Ni$_{4}$AuIn [C2/m], at p = 7.5 GPa by WC -> electronic DOS in a window of about ±0.2 eV centered on the Fermi energy 1.171 states/eV per atom
C15 NbCo2 [Fd-3m] by HSE06 -> electronic DOS in a window of about ±0.2 eV centered on the Fermi energy 0.883 states/eV per atom, G$_{Hill}$ 120.4 GPa, isotropic Young's modulus in the Voigt–Reuss–Hill (VRH) scheme 311.9 GPa, elastic constant C$_{11}$ 405.6 GPa, elastic constant C$_{12}$ 178.1 GPa, elastic constant C$_{44}$ 125.0 GPa [observed: Young's modulus = 290 GPa (nanoindentation)]
EuAgSF [P4/nmm] by r2SCAN (remark: doubtful: the average over energy may be far from the value at the Fermi level itself, and can even change the other way) -> electronic DOS in a window of about ±0.2 eV centered on the Fermi energy 1.895 states/eV per atom
Mo$_{3}$Ga$_{2}$ [P4/mbm] by LAK -> electronic DOS in a window of about ±0.2 eV centered on the Fermi energy 0.698 states/eV per atom
FeCo$_{2}$Sn [P4/mmm], biaxially strained by -0.8% in the (001) plane by r2SCAN -> electronic DOS in a window of about ±0.2 eV centered on the Fermi energy 0.258 states/eV per atom, average Fermi velocity 6.315 10⁵ m/s, spin polarisation of the electronic states near the Fermi level 12.99 %, highest spin moment of any atom 3.149 μB, strain energy 1.389 meV atom⁻¹, average in-plane stress (σ$_{xx}$ + σ$_{yy}$)/2 (tensile > 0) -1.956 GPa
LaTiCu2Ni2 [P-3m1] by HSE06 -> electronic DOS in a window of about ±0.2 eV centered on the Fermi energy 0.440 states/eV per atom
Mg$_{4}$Rh$_{2}$PtAu [R$\bar{3}$m] by LDA -> electronic DOS in a window of about ±0.2 eV centered on the Fermi energy 0.185 states/eV per atom
Ta$_{2}$Pt [I4/mmm] by HSE06 -> electronic DOS in a window of about ±0.2 eV centered on the Fermi energy 0.745 states/eV per atom, average Fermi velocity 5.223 10⁵ m/s
NbSn$_{2}$S$_{6}$ [C2/m] by HSE06+D3(BJ) -> electronic DOS in a window of about ±0.2 eV centered on the Fermi energy 0.155 states/eV per atom
YMgAl4 [F-43m] by AM05 -> electronic DOS in a window of about ±0.2 eV centered on the Fermi energy 0.704 states/eV per atom
UAsTe [P4/nmm] by r2SCAN-L -> electronic DOS in a window of about ±0.2 eV centered on the Fermi energy 1.120 states/eV per atom, spin polarisation of the electronic states near the Fermi level 82.76 %, highest spin moment of any atom 2.416 μB [observed: UAsTe (I4/mmm): ordered moment = 1.29 μB (for U, neutron diffraction)]
Sn$_{2}$O [P4$_{2}$/mnm] by r2SCAN+SOC -> electronic DOS in a window of about ±0.2 eV centered on the Fermi energy 0.412 states/eV per atom
Co$_{3}$Pd$_{5}$ [P4/mmm], biaxially strained by -3% in the (001) plane by PBEsol+SOC -> electronic DOS in a window of about ±0.2 eV centered on the Fermi energy 0.936 states/eV per atom, highest spin moment of any atom 1.932 μB, maximum on-site orbital magnetic moment (absolute value) 0.097 μB
YFeB [P4/nmm], at p = 16 GPa by PBEsol -> electronic DOS in a window of about ±0.2 eV centered on the Fermi energy 0.957 states/eV per atom, highest spin moment of any atom 0.000 μB
Mn3Ni [Pm-3n] by r2SCAN -> electronic DOS in a window of about ±0.2 eV centered on the Fermi energy 1.216 states/eV per atom
Ta$_{4}$AlSn [I422] by r2SCAN -> electronic DOS in a window of about ±0.2 eV centered on the Fermi energy 0.649 states/eV per atom, G$_{Hill}$ 83.11 GPa, isotropic Young's modulus in the Voigt–Reuss–Hill (VRH) scheme 216.8 GPa, elastic constant C$_{11}$ 267.8 GPa, elastic constant C$_{12}$ 180.5 GPa, elastic constant C$_{13}$ 116.0 GPa